C26H16S2 (P21/c): theory against experiment

Volume
- calculated, HSE06+D3: 10.42 Å³/atom
- calculated, rVV10: 10.09 Å³/atom
- calculated, r2SCAN+D3(BJ): 10.08 Å³/atom
- calculated, SevenNet-0+D3(BJ) (machine-learned potential): 9.912 Å³/atom
- measured: 10.86 Å³/atom (293 K, diffraction)
- measured: 10.67 Å³/atom (293 K, diffraction)
- measured: 10.47 Å³/atom (296 K, diffraction)